## Cs2 Mg1 Mn2 Te4 [No. 134]
r²SCAN+rVV10 results
ρ: 4.76 g/cc
energy relative to competing phases: 34 meV/atom
atomization energy per atom: 3.27 eV per atom

## Mn3Fe2Si3 [P63/mcm]
r2SCAN results
highest magnetic moment on any atom: 3.20 μB
magnetic polarization J: 1.54 T
spin polarization ratio at the Fermi energy (absolute value): 21 %
energetic preference for ferromagnetism over the lowest-lying alternative ordering: 18 meV per magnetic atom

## Cr3TiV2O12 [P1]
r²SCAN+U results
net magnetic moment μ: 0.44 μ_B/atom

## Ga3 Lu1 Zr2 [No. 63]
r2SCAN results
atomization energy per atom: 4.72 eV per atom
DOS at E_F: 0.59 per eV per atom

## ScTa4C3F [P-3m1]
r²SCAN+rVV10 results
formation energy per atom: -1.31 eV per atom

## B6 Be2 N7 [No. 166]
r2SCAN results
rigidity modulus: 297 GPa
Young's modulus E: 682 GPa

## B1 Ca1 N2 Na1 [No. 63]
HSE06 results
net magnetic moment μ: 0.00 μ_B/atom

## YBi2O4I [P4/mmm]
PBE results
calculated direct band gap: 1.79 eV

## B4 Rh5 [No. 194]
PBE results
formation energy per atom: -0.37 eV per atom

## SrMoTeO6 [P-421m]
r2SCAN results
atomic volume: 15.4 Å^3/atom

## Mn₃(BO₃)₂ (manganese orthoborate) [No. 12], double counting: following, kelvin: 600
PBEsol+DMFT at 600 K, paramagnetic results
PM-phase electronic gap within DMFT: 4.2 eV
maximum persistent local moment μ_loc (one Cartesian component, paramagnetic DMFT): 4.9 μB
largest single-axis instantaneous local moment from dynamical mean-field theory: 4.88 μB

## KLiNi2O4 [C2/m]
r²SCAN+U results
highest magnetic moment on any atom: 1.00 μB
magnetic polarization J: 0.00 T
energetic preference for ferromagnetism over the lowest-lying alternative ordering: -6 meV per magnetic atom

## Ba1 Cr1 F6 [No. 12]
r²SCAN+U results
remark: the magnetic order is undecided
net magnetic moment μ: 0.25 μ_B/atom

## CsCu2I3 [F-43m]
r²SCAN+rVV10 results
formation energy per atom: -0.70 eV per atom

## Hf2 Lu4 N2 O7 [No. 12]
r2SCAN results
atomic volume: 12.6 Å^3/atom

## Al3 Bi4 I13 [No. 8]
r²SCAN+D4 results
formation energy per atom: -0.55 eV per atom

## Co1 Li2 O2 [No. 71]
r2SCAN results
calculated direct band gap: 1.13 eV

## MgNi2F6 [P42/mnm]
r²SCAN+rVV10 results
ρ: 4.34 g/cc
energy relative to competing phases: 4 meV/atom
atomization energy per atom: 4.69 eV per atom

## Cr2 Ti1 [No. 191]
r2SCAN results
formation energy per atom: 0.30 eV per atom

## NaOH (sodium hydroxide) [No. 148]
PBE results
atomic volume: 15.7 Å^3/atom
experimental value: NaOH (P21/m): volume = 10.98 Å³/atom (diffraction)

## O3 Ta1 Tl1 [No. 148]
PBE results
atomic volume: 20.8 Å^3/atom

## Li2NiF6 [P42/mnm]
r2SCAN results
net magnetic moment μ: 0.00 μ_B/atom

## Li1 Pt1 [No. 221]
r2SCAN results
net magnetic moment μ: 0.00 μ_B/atom

## Au2 Li1 [No. 62]
r2SCAN results
formation energy per atom: -0.36 eV per atom